At the GGA-PBE level, BaSrZr2O6 (space group #25) shows an isotropic shear modulus μ (Hill approximation) of 77.10 GPa, a Hill-averaged Young's modulus of 195.6 GPa, a VRH Poisson's ratio of 0.268, a polycrystalline longitudinal sound velocity of 6.574 km/s and a polycrystalline transverse sound velocity of 3.700 km/s.

According to EAM (force field), Fe2Pt3Ni3 (space group #47) has an isotropic shear modulus μ (Hill approximation) of 48.36 GPa and a Hill-averaged Young's modulus of 133.9 GPa.

At the optB88-vdW level, α-GeTe (space group R3m) shows an isotropic shear modulus μ (Hill approximation) of 23.13 GPa, a Hill-averaged Young's modulus of 56.69 GPa, a c11 of 85.37 GPa, a c12 of 19.64 GPa and a c13 of 20.71 GPa. In experiments on it, the shear modulus is 20 GPa (resonant ultrasound spectroscopy at room temperature) and the Young's modulus is 58.5 GPa (rhombohedral, ceramic, 300 K, derived from ultrasonic sound velocities).

At the PBE+D3(BJ) level, Bi2Te3 (space group R-3m) (at 4.5 GPa) shows an isotropic shear modulus μ (Hill approximation) of 32.65 GPa, a Hill-averaged Young's modulus of 83.72 GPa, a c11 of 104.8 GPa, a c12 of 29.90 GPa and a c13 of 53.91 GPa. In experiments on Bi2Te3 (R-3m) at ambient pressure, the shear modulus is 18 GPa (polycrystal, 300 K, resonant ultrasound), the Young's modulus is 32 GPa, the C11 is 68.47 GPa (single crystal, 300 K, sound velocity), the C12 is 21.77 GPa (single crystal, 300 K) and the C13 is 27 GPa (280 K, ultrasound).

At the SevenNet-0 (machine-learned potential) level, Ag2CuIn3Sn2 (space group #6) (remark: doubtful: it relaxed to a cell whose proportions differ from the given one's by over 8%) shows an isotropic shear modulus μ (Hill approximation) of 5.45 GPa, a Hill-averaged Young's modulus of 15.81 GPa, a VRH Poisson's ratio of 0.450, a polycrystalline longitudinal sound velocity of 2.778 km/s, a polycrystalline transverse sound velocity of 0.836 km/s and a Debye temperature Θ_D from the average sound velocity of 99.84 K.

According to MACE-MPA-0 (machine-learned potential), La2ScNbO7 (space group Ama2) has an isotropic shear modulus μ (Hill approximation) of 54.51 GPa, a Hill-averaged Young's modulus of 140.8 GPa, a VRH Poisson's ratio of 0.291, a polycrystalline longitudinal sound velocity of 5.750 km/s, a polycrystalline transverse sound velocity of 3.121 km/s and a Debye temperature Θ_D from the average sound velocity of 427.8 K.

According to GFN1-xTB (tight binding), Ga2AlP3 (space group #119) has an isotropic shear modulus μ (Hill approximation) of 37.89 GPa, a Hill-averaged Young's modulus of 96.14 GPa, a c11 of 126.6 GPa, a c12 of 29.80 GPa, a c13 of 51.83 GPa and a c33 of 103.7 GPa.

According to MACE-MPA-0 (machine-learned potential), SnSiGe2O8 (space group #15) has an isotropic shear modulus μ (Hill approximation) of 127.9 GPa, a Hill-averaged Young's modulus of 319.7 GPa, a largest normal-mode wavenumber at the simulation cell's Brillouin-zone center of 800.7 cm⁻¹, a relative energy E_rel (reference: P-1 ordering) of 0.247 meV/atom, a VRH Poisson's ratio of 0.250 and a polycrystalline longitudinal sound velocity of 8.096 km/s.

According to PET-OMat-S (machine-learned potential), TiNiSi4 (space group #166) has an isotropic shear modulus μ (Hill approximation) of 63.89 GPa, a Hill-averaged Young's modulus of 163.1 GPa, a c11 of 188.5 GPa, a c12 of 94.90 GPa, a c13 of 72.78 GPa and a c33 of 236.2 GPa.

According to MACE-MPA-0 (machine-learned potential), Li6O2ClBr (space group #123) has an isotropic shear modulus μ (Hill approximation) of 39.81 GPa, a Hill-averaged Young's modulus of 96.99 GPa, a c11 of 99.30 GPa, a c12 of 37.42 GPa, a c13 of 36.25 GPa and a c33 of 97.63 GPa.

At the MACE-MPA-0 (machine-learned potential) level, Ru2CSi (space group #4) shows an isotropic shear modulus μ (Hill approximation) of 65.37 GPa and a Hill-averaged Young's modulus of 171.2 GPa.

According to MACE-MPA-0 (machine-learned potential), Sc3GaAlN5 (space group R3m) has an isotropic shear modulus μ (Hill approximation) of 122.8 GPa, a Hill-averaged Young's modulus of 308.9 GPa, a c11 of 412.9 GPa, a c12 of 141.2 GPa, a c13 of 89.44 GPa and a c33 of 445.4 GPa.

At the MACE-MPA-0 (machine-learned potential) level, CdCuGa4O8 (space group #216) shows an isotropic shear modulus μ (Hill approximation) of 49.79 GPa, a Hill-averaged Young's modulus of 134.2 GPa, a c11 of 185.9 GPa, a c12 of 126.8 GPa, a c44 of 70.61 GPa and a VRH Poisson's ratio of 0.347.

According to Stillinger-Weber (force field), Hg2Cd2SeSTe2 (space group #25) has an isotropic shear modulus μ (Hill approximation) of 20.45 GPa, a Hill-averaged Young's modulus of 53.83 GPa, a VRH Poisson's ratio of 0.316, a polycrystalline longitudinal sound velocity of 3.322 km/s, a polycrystalline transverse sound velocity of 1.723 km/s and a Debye temperature Θ_D from the average sound velocity of 185.0 K.

According to PBEsol+U, titanium orthosilicate (space group #216) has an isotropic shear modulus μ (Hill approximation) of 25.63 GPa, a Hill-averaged Young's modulus of 71.61 GPa, a c11 of 137.6 GPa, a c12 of 104.5 GPa and a c44 of 34.37 GPa.

At the GGA-PBE level, Sn2CdS3 (space group #164) shows an isotropic shear modulus μ (Hill approximation) of 23.31 GPa, a Hill-averaged Young's modulus of 61.95 GPa, a c11 of 92.25 GPa, a c12 of 46.72 GPa and a c13 of 44.99 GPa.

According to PET-OMat-S+D3(BJ) (machine-learned potential), In3P2As (space group #25) has an isotropic shear modulus μ (Hill approximation) of 28.50 GPa, a Hill-averaged Young's modulus of 73.92 GPa, a VRH Poisson's ratio of 0.297, a theoretical Vickers hardness (H_v, empirical model) of 4.303 GPa, a polycrystalline longitudinal sound velocity of 4.434 km/s and a polycrystalline transverse sound velocity of 2.383 km/s.

At the GGA-PBE level, Pb6SnS7 (space group R-3) shows an isotropic shear modulus μ (Hill approximation) of 30.58 GPa, a Hill-averaged Young's modulus of 76.87 GPa, a c11 of 91.47 GPa, a c12 of 27.40 GPa and a c13 of 39.38 GPa.

According to rigid-ion Morse (force field), ScAl3O6 (space group #148) has an isotropic shear modulus μ (Hill approximation) of 111.2 GPa, a Hill-averaged Young's modulus of 291.0 GPa, a largest normal-mode wavenumber at the simulation cell's Brillouin-zone center of 904.7 cm⁻¹, a relative energy E_rel (reference: R3 ordering) of 9.967 meV/atom, a VRH Poisson's ratio of 0.308 and a polycrystalline longitudinal sound velocity of 10.03 km/s.

At the PET-OMat-S (machine-learned potential) level, CuScSe2 (space group #122) shows an isotropic shear modulus μ (Hill approximation) of 9.49 GPa, a Hill-averaged Young's modulus of 27.00 GPa, a c11 of 65.32 GPa, a c12 of 51.57 GPa, a c13 of 54.58 GPa and a c33 of 71.88 GPa.

According to GGA-PBEsol, KHgSb (space group #194) (remark: doubtful) has an isotropic shear modulus μ (Hill approximation) of 15.37 GPa, a Hill-averaged Young's modulus of 38.15 GPa, a c11 of 80.66 GPa, a c12 of 33.17 GPa, a c13 of 8.12 GPa and a c33 of 20.49 GPa.

At the PET-OMat-S (machine-learned potential) level, BC8 germanium shows an isotropic shear modulus μ (Hill approximation) of 33.55 GPa, a Hill-averaged Young's modulus of 83.25 GPa, a relative energy vs. the Cmcm polymorph of 41.40 meV/atom, a VRH Poisson's ratio of 0.241, a theoretical Vickers hardness (H_v, empirical model) of 5.066 GPa and a polycrystalline longitudinal sound velocity of 4.214 km/s. In experiments on Ge (Fd-3m), the shear modulus is 54.8 GPa, the Young's modulus is 141 GPa (orientation average), the Poisson's ratio is 0.278 (close to -s12/s11, cube-axis value) and the microindentation hardness is 7.644 GPa. In experiments on Ge (cubic, Fd-3m), the longitudinal speed of sound is 5.295 km/s (0 K).

At the PET-OMat-S (machine-learned potential) level, HfTa2N3 (space group P2/m) shows an isotropic shear modulus μ (Hill approximation) of 80.17 GPa, a Hill-averaged Young's modulus of 219.8 GPa, a VRH Poisson's ratio of 0.371, a polycrystalline longitudinal sound velocity of 5.174 km/s, a polycrystalline transverse sound velocity of 2.346 km/s and a Debye temperature Θ_D from the average sound velocity of 353.4 K.

At the rigid-ion Morse (force field) level, SnTiSi2O8 (space group Pmmm) shows an isotropic shear modulus μ (Hill approximation) of 118.5 GPa and a Hill-averaged Young's modulus of 309.0 GPa.

According to MACE-MPA-0 (machine-learned potential), Mg4HfSiO8 (space group #12) has an isotropic shear modulus μ (Hill approximation) of 75.60 GPa, a Hill-averaged Young's modulus of 193.4 GPa, a VRH Poisson's ratio of 0.279, a polycrystalline longitudinal sound velocity of 7.289 km/s, a polycrystalline transverse sound velocity of 4.035 km/s and a Debye temperature Θ_D from the average sound velocity of 601.2 K.

At the PET-MAD-S 1.6 (machine-learned potential) level, CdZnSSe (space group #156) (in the HgZnSSe lattice) shows an isotropic shear modulus μ (Hill approximation) of 21.49 GPa, a Hill-averaged Young's modulus of 57.16 GPa, a c11 of 84.99 GPa, a c12 of 42.71 GPa, a c13 of 36.24 GPa and a c33 of 105.1 GPa.

At the PET-OMat-S (machine-learned potential) level, Ru4GeSi (space group P-6) shows an isotropic shear modulus μ (Hill approximation) of 70.32 GPa, a Hill-averaged Young's modulus of 190.6 GPa, a c11 of 290.4 GPa, a c12 of 208.1 GPa, a c13 of 165.1 GPa and a c33 of 323.1 GPa.

At the GGA-PBE level, Al2PN (space group #115) (remark: doubtful: differences from other cells or methods may come from unequal k-meshes, smearings or other settings) shows an isotropic shear modulus μ (Hill approximation) of 63.01 GPa, a Hill-averaged Young's modulus of 160.5 GPa, a c11 of 202.0 GPa, a c12 of 63.24 GPa, a c13 of 94.53 GPa and a c33 of 157.9 GPa.

At the PET-OMat-S (machine-learned potential) level, Zr3CN (space group R3c) shows an isotropic shear modulus μ (Hill approximation) of 96.40 GPa, a Hill-averaged Young's modulus of 244.6 GPa, a c11 of 302.7 GPa, a c12 of 114.1 GPa, a c13 of 108.4 GPa and a c33 of 319.4 GPa.

At the MACE-MPA-0 (machine-learned potential) level, HfWO5 (space group #31) shows an isotropic shear modulus μ (Hill approximation) of 66.91 GPa, a Hill-averaged Young's modulus of 177.8 GPa, a VRH Poisson's ratio of 0.329, a polycrystalline longitudinal sound velocity of 6.066 km/s, a polycrystalline transverse sound velocity of 3.065 km/s and a Debye temperature Θ_D from the average sound velocity of 417.3 K.

According to PET-MAD-S 1.6 (machine-learned potential), chalcopyrite silver indium telluride has an isotropic shear modulus μ (Hill approximation) of 10.79 GPa, a Hill-averaged Young's modulus of 29.73 GPa, a c11 of 47.89 GPa, a c12 of 37.67 GPa, a c13 of 36.38 GPa and a c33 of 47.53 GPa.

According to PET-OMAD-S (machine-learned potential), cubic lead titanium oxide (space group #221) has an isotropic shear modulus μ (Hill approximation) of 91.62 GPa, a Hill-averaged Young's modulus of 234.2 GPa, a c11 of 294.8 GPa, a c12 of 116.6 GPa, a c44 of 93.35 GPa and a VRH Poisson's ratio of 0.278. In the lab, it shows a C11 of 234 GPa (cubic paraelectric, 783 K) and a C44 of 62 GPa (cubic paraelectric, 783 K). In the lab, PbTiO3 (P4mm) shows a Young's modulus of 81 GPa (298 K). In the lab, PbTiO3 (tetragonal perovskite, P4mm) shows a Poisson's ratio of 0.2.